Calculated properties

Formula  Space group  System  Functional  Result  observed
NaYCl₄  P2/c  -  r2SCAN+rVV10  density 2.64 g/cm³; energy above competing phases 9 meV/atom; cohesive energy 4.30 eV/atom  -
Zn₂GaSbN₄  Pc  -  HSE  calculated band gap 2.0 eV  -
KBaNbO₄  P3̄m1  without spin polarization  r²SCAN  formation energy -2.8 eV per atom  -
AgP₃H₆  I2₁2₁2₁  start: HSE06  G0W0 from HSE06  least direct gap by G0W0 from HSE06 3.84 eV; excess of the least direct gap over the band gap by G0W0 from HSE06 0.17 eV  -
B₂S₃  Cc  -  r²SCAN  formation energy -0.4 eV per atom  B2S3 (phase not stated): formation enthalpy -0.522 eV/atom (298 K)
Ag2Mn3O8  R-3m  -  r2SCAN+U  calculated band gap 0.0 eV  -
SrCr₂As₂  I4/mmm  -  r²SCAN  largest atomic moment 3.13 μB; magnetisation 0.00 T; size of the spin polarisation at Fermi level 0.0 %; lead of parallel spins over the best other order -246.1 meV per magnetic atom  ordered moment 1.9 μB (for Cr, give or take 0.1, at 12 K, by neutron diffraction, on a polycrystal)
NiZrI₆  R3  -  r2SCAN+rVV10  density 5.26 g/cm³; energy above competing phases 12 meV/atom; cohesive energy 3.23 eV/atom  -
BaIrZn4  Cmcm  -  r²SCAN  volume 20 Å³ per atom  -
CsGaCl4  I-42m  -  GGA-PBE  density 2.34 g/cm³; energy above competing phases 1 meV/atom; cohesive energy 3.09 eV/atom  -
AgFeOF₂  Ima2  -  r2SCAN+U  volume 12 Å³ per atom  -
CrTiO₄  I4̄m2  -  r2SCAN+rVV10  formation energy -2.7 eV per atom  -
SrTa₂V₂O₁₁  Cm  -  r²SCAN  formation energy -3.0 eV per atom  -
TlI  Fm3̄m  -  HSEsol  calculated least direct gap 2.44 eV; calculated band gap with spin-orbit coupling 2.09 eV; density 6.60 g/cm³; energy above competing phases -151 meV/atom  TlI (Cmcm): band gap 2.8 eV, band gap 2.79 eV, density 7.09 g/cm³ (specific gravity)
Tl2SbF5  Cmcm  -  GGA-PBE  density 6.00 g/cm³; cohesive energy 3.65 eV/atom  -
CeMg  P4/mmm  -  r²SCAN  formation energy 0.0 eV per atom  CeMg (β, Pm-3m): formation enthalpy -16 kJ/mol